Q: What does r2SCAN give for hexagonal Au3Ni [P63/mmc]?
A: The room-temperature resistivity is 5.7 micro-ohm cm.

Q: What does PBEsol give for trigonal VMo3N4 [P-3m1]?
A: The room-temperature resistivity is 21.3 micro-ohm cm.

Task: estimate the r2SCAN result for hexagonal HfLiZn [P-6m2].
Answer: room-temperature resistivity 58.0 micro-ohm cm

Q: What does PBEsol give for cubic Pd2P [Fm-3m] (on the lattice of Cu2P)?
A: The room-temperature resistivity is 13.6 micro-ohm cm.

Q: What does PBEsol give for CsCl-type RuAl (-1.2% uniaxial strain along [001])?
A: The room-temperature resistivity is 6.5 micro-ohm cm.
In experiments on unstrained RuAl (Pm-3m), the resistivity is 14.3 μΩ cm (polycrystal, 300 K, van der Pauw).

Q: What does r2SCAN give for cubic MgIrRhAl [F-43m]?
A: The room-temperature resistivity is 2.4 micro-ohm cm.

Q: What does r2SCAN give for orthorhombic SrMgZn2Ga [Imm2]?
A: The room-temperature resistivity is 19.5 micro-ohm cm.

Q: What does r2SCAN give for tetragonal LuTiSi [P4/nmm]?
A: The room-temperature resistivity is 45.0 micro-ohm cm.

Q: What does r2SCAN give for tetragonal Sc4HfCu [P4/mmm] (on the lattice of Sc4HfAg)?
A: The room-temperature resistivity is 111.9 micro-ohm cm.

Task: estimate the r2SCAN result for tetragonal BaRhAl4Si2 [P4/mmm].
Answer: room-temperature resistivity 29.8 micro-ohm cm

Q: What does PBEsol give for trigonal Ta2V2CN [P-3m1]?
A: The room-temperature resistivity is 22.6 micro-ohm cm.

Q: What does PBEsol give for trigonal RuRh2 [P-3m1]?
A: The room-temperature resistivity is 6.5 micro-ohm cm.